crystal  symmetry  system  experimental value  functional  remark  result
YGaN2  R-3m  -  -  PBEsol  without LO-TO splitting  highest-frequency Γ mode without LO–TO splitting 585 1/cm
ordered Bi2Se1.5S1.5  -  two-dimensional structure  -  RPBE  doubtful  ionization potential (IP) 5.04 eV
trigonal In2GaAsSb2  P3m1  -  -  MACE-MPA-0 (machine-learned potential)  -  lowest zone-center optical phonon frequency (negative if imaginary) 37.61 1/cm
In2NP  P-6m2  -  -  rev-vdW-DF2  -  crystal density 5.302 g/cc; mean distance to the closest neighbouring atom 2.333 Å; unit-cell edge length a 4.041 Å; c-axis length 6.083 Å; avg. NN distance at the In site (3 neighbors) 2.333 Å
wurtzite MgS  P63mc  -  -  GW (G₀W₀@PBE)  -  calculated smallest valence-to-conduction band gap at the same k-point 5.123 eV
HfTi4Se10  P-3m1  +1.5% uniaxial strain along [1-100]  -  optB88-vdW  -  average DOS within approximately ±0.4 eV of the Fermi level 0.284 states/eV per atom
rhombohedral SnZnN2  R3m  -  -  PBE  -  unit-cell edge length a 3.423 Å; c-axis length 16.62 Å; crystal density 6.265 g/cc; mean distance to the closest neighbouring atom 2.064 Å
cubic Sn2Gd2O7  Fd-3m  -4.5% (001) biaxial strain  -  PBE  -  crystal density 7.895 g/cc; mean distance to the closest neighbouring atom 2.102 Å; min. Sn–1NN distance 2.033 Å; maximum first-shell Sn–neighbour separation r_max 2.061 Å; ε_zz (z normal to the (001) plane) 3.350 %
orthorhombic ZnCd2S2Se  Imm2  -2.4% (010) biaxial strain  -  PBE  doubtful  ⟨ε_∞⟩ 6.738; mean long-wavelength refractive index 2.596
B2 ZrCu  -  ε_[110] = -1%, uniaxial  -  SevenNet-0 (machine-learned potential)  -  E_strained − E_unstrained 0.205 meV/atom; stress along the uniaxial loading direction (positive for tension) -0.374 GPa
orthorhombic Ti3Pb2BaO9  Cmmm  -  -  revPBE  -  calculated E_gap 1.74 eV
hexagonal MoSSe  P-6m2  shear strain of +2.25% between the [11-20] and [1-100] directions  -  GFN1-xTB (tight binding)  doubtful  hole conductivity effective mass (directional harmonic mean) 1.465 m_e
trigonal SnWS4  P3m1  in the unit cell of WSnSe4  -  rVV10  -  mean distance to the closest neighbouring atom 2.572 Å; avg. NN distance at the S site (3 neighbors) 2.572 Å
tetragonal NiCoVSi  I-4m2  at 16 gigapascals  -  PBE  -  unit-cell edge length a 4.103 Å; c-axis length 5.105 Å; crystal density 7.598 g/cc; mean distance to the closest neighbouring atom 2.416 Å; avg. NN distance at the Co site (14 neighbors) 2.574 Å
ScGaP2  P3m1  -  -  PBEsol  -  ⟨ε_∞⟩ 10.32; mean long-wavelength refractive index 3.212
HgTe  F-43m  -  longitudinal speed of sound = 2.76 km/s (298 K), Debye temperature = 141 K (sphalerite)  r2SCAN  -  polycrystalline P-wave velocity 2.761 km/s; polycrystalline shear wave velocity 1.343 km/s; elastic Debye temperature θ_D 136.6 K
trigonal Ge2Sc2Te5  P-3m1  ε_biax = +2% in the (0001) plane, all other strains zero  -  rev-vdW-DF2  -  mean distance to the closest neighbouring atom 2.942 Å; min. Ge–1NN distance 2.992 Å; maximum first-shell Ge–neighbour separation r_max 3.024 Å
orthorhombic SnInCu6  Pmm2  -  -  r2SCAN  -  ΔH_f 0.30 eV atom⁻¹
YScIn2N4  P2/m  -  -  MACE-MPA-0 (machine-learned potential)  -  K_0 142 GPa
MoSeTe  P-6m2  +1% biaxial strain in the (0001) plane  -  rev-vdW-DF2  without LO-TO splitting  highest-frequency Γ mode without LO–TO splitting 326 1/cm
cubic ZrOTe  F-43m  -  -  MACE-MPA-0 (machine-learned potential)  -  ΔH_f -0.84 eV atom⁻¹
rhombohedral GaInO3  R32  -  GaInO3 (β-Ga2O3 type, C2/m): band gap = 3.3 eV (approximate)  PBE0@PBE  -  calculated E_gap 3.95 eV
orthorhombic TaPb2ScO6  Pmm2  -1% (001) biaxial strain  -  PBEsol  -  unit-cell edge length a 3.972 Å; b 8.035 Å; c-axis length 4.228 Å; crystal density 9.060 g/cc; mean distance to the closest neighbouring atom 2.041 Å; min. Sc–1NN distance 1.992 Å
LiH  Fm-3m  -1% uniaxial strain along [111]  unstrained LiH (Fm-3m): volume = 8.16 Å³/atom (diffraction)  LDA  -  V/N 7.4 Å³ per atom
rhombohedral ordered BeIr2Ga0.5Al0.5  R-3m  ε_biax = +1.6% in the (0001) plane, all other strains zero  -  r2SCAN  -  calculated E_gap 0.00 eV
Sc2InN3  C2/m  -  -  PBEsol  -  V/N 11.7 Å³ per atom
rhombohedral ordered In0.8Al0.2N  R-3m  -  -  SevenNet-l3i5 (machine-learned potential)  without LO-TO splitting  highest-frequency Γ mode without LO–TO splitting 642 1/cm
trigonal Sn2Si6C5Ge3  P3m1  -  -  rev-vdW-DF2  -  average DOS within approximately ±0.4 eV of the Fermi level 0.171 states/eV per atom
α-GeTe  -  -1.5% (11-20) biaxial strain  unstrained GeTe (rhombohedral, R3m): highest zone-centre phonon = 140 cm⁻¹ (A1 mode, Raman)  PBEsol  without LO-TO splitting  highest-frequency Γ mode without LO–TO splitting 117 1/cm
tetragonal CdPd2Ti  P4/mmm  -  -  PBE  -  average DOS within approximately ±0.2 eV of the Fermi level 0.817 states/eV per atom; mean Fermi velocity ⟨v_F⟩ 3.223 10⁵ m/s
orthorhombic AlB5Sb6  Amm2  -  -  PBE+D2  doubtful: it includes the strain energy of another functional's geometry  ΔH_f 0.89 eV atom⁻¹
cubic CeB6  Pm-3m  -  -  revPBE  doubtful  average DOS within approximately ±0.2 eV of the Fermi level 0.726 states/eV per atom; spin polarisation near the Fermi level 64.69 %